Simulation summary

DFT (PBEsol) run on hexagonal Ti-Sn compound Ti2Sn in P63/mmc, under biaxial strain of +0.5% in the (0001) plane finished: unit-cell parameter a = 4.715 angstrom, lattice parameter c = 5.557 angstrom, density = 6.657 g/cm^3, average nearest-neighbour interatomic distance = 2.741 angstrom, min. Ti–1NN distance = 2.722 angstrom, longest Ti bond length in the first coordination shell = 3.056 angstrom [lab value: unstrained Ti2Sn (Ni2In type, P63/mmc): a = 4.653, c = 5.7 Å]
hybrid DFT (HSE06) run on tetragonal SnSiC2 in P-4m2, -1.6% axial strain in the [100] direction finished: computed bandgap = 1.82 eV
DFT (LDA) run on rhombohedral Ru-Fe-Sn compound RuFe3Sn4 in R3 finished: DOS within ~0.2 eV of EF = 0.936 states/eV per atom, spin polarization around the Fermi energy = -71.24 %, largest atomic spin magnetic moment = 1.421 Bohr magnetons
MS2 run on MnCoPd3Ni3 in P-4m2, +2% uniaxial strain along [001] finished: DOS within ~0.2 eV of EF = 0.525 states/eV per atom, spin polarization around the Fermi energy = -42.80 %, largest atomic spin magnetic moment = 3.925 Bohr magnetons
DFT (PBEsol) run on hexagonal Be in P63/mmc finished: DOS within ~0.2 eV of EF = 0.057 states/eV per atom, intraband plasma frequency ωp (isotropic average) = 5.787 eV, ab-plane unscreened plasma frequency = 6.182 eV, Drude plasma energy ħω_p along the c axis = 4.902 eV, directionally averaged resistivity–mean free path product = 18.64 10⁻¹⁶ Ω m², ρλ figure of merit for basal-plane transport = 16.73 10⁻¹⁶ Ω m²
PET-OMat-S (machine-learned potential) run on Li2FeP2S6 in P312 finished: average volume per atom = 19.0 Å³ per atom
DFT (PBE) run on cubic SrHfO3 finished: lowest zone-centre optic mode frequency (negative when imaginary) = -37.60 cm-1
MACE-MPA-0 (machine-learned potential) run on In3GaAl2N6 in Cm, +1.2% biaxial strain in the (001) plane finished: strain energy per atom = 2.670 meV atom⁻¹, mean in-plane stress σ∥ (positive = tensile) = 2.657 GPa
DFT (PBE) run on tetragonal Mn-Fe-Co compound MnFe6Co in P4/mmm, -1.5% biaxial strain parallel to (001), zero out-of-plane strain finished: DOS within ~0.2 eV of EF = 0.852 states/eV per atom, spin polarization around the Fermi energy = 26.56 %, largest atomic spin magnetic moment = 2.289 Bohr magnetons, mean in-plane stress σ∥ (positive = tensile) = -6.884 GPa
DFT (LDA) run on hexagonal WSTe in P-6m2, under biaxial strain of -1.2% in the (0001) plane finished: average volume per atom = 20.0 Å³ per atom
DFT (LDA) run on hexagonal tungsten molybdenum telluride (WMoTe4) in P-6m2, under biaxial strain of -1.6% in the (0001) plane finished: computed smallest valence-to-conduction band gap at the same k-point = 1.037 eV
DFT (PBE) run on anatase HfO2 in I41/amd finished: density = 8.131 g/cm^3, average nearest-neighbour interatomic distance = 2.074 angstrom, unit-cell parameter a = 4.019 angstrom, lattice parameter c = 10.65 angstrom, minimum pair distance r_min around Hf sites = 2.074 angstrom [lab value: HfO2 (tetragonal, P42/nmc): density = 10.1 g/cm³]
DFT (r2SCAN) run on Cu5MnF8 in R-3m finished: total magnetic moment per atom = 0.43 μB per atom
PBE+D3(BJ) run on rhombohedral BiSbSe3 in R3m (remark: without LO-TO splitting) finished: top zone-centre optical mode = 194 cm-1
WC run on NbTaC in P3m1 finished: DOS within ~0.2 eV of EF = 0.302 states/eV per atom, Fermi-surface average of vF = 3.202 10⁵ m/s
DFT (PBEsol) run on Ce2ZrSe6 in P-3m1 finished: average volume per atom = 24.8 Å³ per atom
DFT (PBE) run on monoclinic magnesium tin oxide (MgSnO2) in Pm finished: formation energy per atom = -1.81 eV atom⁻¹
WC run on tetragonal titanium tungsten ruthenium nitride (TiWRu2N2) in P4mm finished: DOS within ~0.2 eV of EF = 0.701 states/eV per atom
DFT (PBEsol) run on tetragonal scandium indium nitride (Sc3In2N5) in I4/mmm finished: average electron effective mass = 0.28 m_e
SevenNet-l3i5 (machine-learned potential) run on orthorhombic calcium barium zirconium oxide (CaBaZr2O6) in Amm2 finished: relative energy vs. the P4/mmm polymorph = -36.99 meV atom⁻¹
DFT (r2SCAN) run on V5B2Si T2 phase, under biaxial strain of -1% in the (001) plane finished: out-of-plane strain normal to (001) = 0.565 %
DFT (PBE) run on monoclinic HfSnTe2Se2 in C2, -1.5% axial strain in the [100] direction finished: average electron effective mass = 0.59 m_e
PBE+D3(BJ) run on trigonal Se in P3221, -0.8% uniaxial strain along [11-20] finished: average strain perpendicular to the loading direction = 0.222 %
DFT (PBE) run on orthorhombic MoNBr in Cmmm, at 6 gigapascals finished: computed bandgap = 0.00 eV
PET-MAD-S 1.6 (machine-learned potential) run on PtAgCuAl in Pmmm, +1% biaxial strain in the (001) plane finished: average volume per atom = 14.6 Å³ per atom
DFT (LDA) run on hexagonal WSeTe in P-6m2 (remark: doubtful) finished: average electron effective mass = 0.45 m_e
SevenNet-l3i5+D3(BJ) (machine-learned potential) run on In4Te2SeS in P3m1 finished: second-order elastic constant C44 = 7.26 GPa, polycrystalline Poisson's ratio ν (Hill average) = 0.340
PBE0@PBE run on MoSSe in P-6m2, +0.5% uniaxial strain along [0001] finished: computed bandgap = 1.89 eV [lab value: MoSSe (P3m1): optical gap = 1.68 eV (film, 1 layer, photoluminescence)]
DFT (PBE) run on tetragonal iron nickel germanide (FeNi2Ge) in P4/mmm, under biaxial strain of -2% in the (001) plane (remark: not the ground state) finished: DOS within ~0.2 eV of EF = 0.698 states/eV per atom, Fermi-surface average of vF = 2.151 10⁵ m/s, spin polarization around the Fermi energy = -54.95 %, largest atomic spin magnetic moment = 2.108 Bohr magnetons, strain energy per atom = 8.480 meV atom⁻¹, mean in-plane stress σ∥ (positive = tensile) = -5.981 GPa
DFT (LDA) run on rhombohedral Ge5Si3 in R3m finished: average electron effective mass = 0.27 m_e
DFT (LDA) run on trigonal In3P2As in P3m1 finished: Hill shear modulus = 31.62 GPa, aggregate Young's modulus Y (VRH) = 81.82 GPa, second-order elastic constant C11 = 115.1 GPa, second-order elastic constant C12 = 45.82 GPa, second-order elastic constant C13 = 37.71 GPa, second-order elastic constant C33 = 122.5 GPa
MACE-MPA-0+D3(BJ) (machine-learned potential) run on hexagonal Ga2TeSe in P-6m2 (remark: without LO-TO splitting) finished: top zone-centre optical mode = 267 cm-1